Simulation summary

compound & space group & system & theory & result & experimental value \\
\hline
CuPt-ordered InAlP₂ & #160 & - & GGA-PBE & static permittivity 12.1 & - \\
GaInP₂ (gallium indium phosphide) & #156 & - & LDA & density 4.627 g/cm³; mean distance to the nearest neighbour 2.399 Å; lattice constant a 3.950 Å; lattice constant c 13.09 Å; mean distance from the In site to its 4 nearest neighbours 2.482 Å & - \\
Ir₂PtNiSi₄ (iridium platinum nickel silicide) & #6 & +2.4% biaxial strain in the (100) plane, other dimensions held & GGA-PBEsol & density of states within about 0.2 eV of the Fermi level 0.177 states/eV per atom; energy relative to the unstrained cell 21.68 meV/atom; mean in-plane stress, positive in tension 9.890 GPa & - \\
tellurium & #221 & -1.2% biaxial strain in the (001) plane & GGA-PBE & volume 32.2 Å³/atom & unstrained Te (P3121): volume 33.94 Å³/atom (diffraction) \\
Pd3Ni3GeSi2 & P-6 & +1.5% biaxial strain in the (0001) plane, other dimensions held & PBE+rVV10L & density of states within about 0.2 eV of the Fermi level 0.278 states/eV per atom & - \\
BaAg₅ intermetallic & #191 & - & GGA-PBE & volume 24.6 Å³/atom & volume 22.42 Å³/atom (diffraction) \\
Zr₃N₂O₃ & #63 & - & GGA-PBEsol & calculated band gap 2.80 eV & - \\
Ti4HfCN4 & R3m & -2.25% biaxial strain in the (0001) plane & GGA-PBEsol & density of states within about 0.2 eV of the Fermi level 0.342 states/eV per atom; energy relative to the unstrained cell 17.54 meV/atom; mean in-plane stress, positive in tension -12.99 GPa & - \\